Calculated properties

According to r²SCAN, tetraindium tritelluride [Pnnm, No. 58] (biaxially strained by -3% in the (100) plane) has a volume of 31.8 Å³ per atom. Experimentally, unstrained In4Te3 (Pnnm) has a volume of 31.62 Å³/atom (diffraction).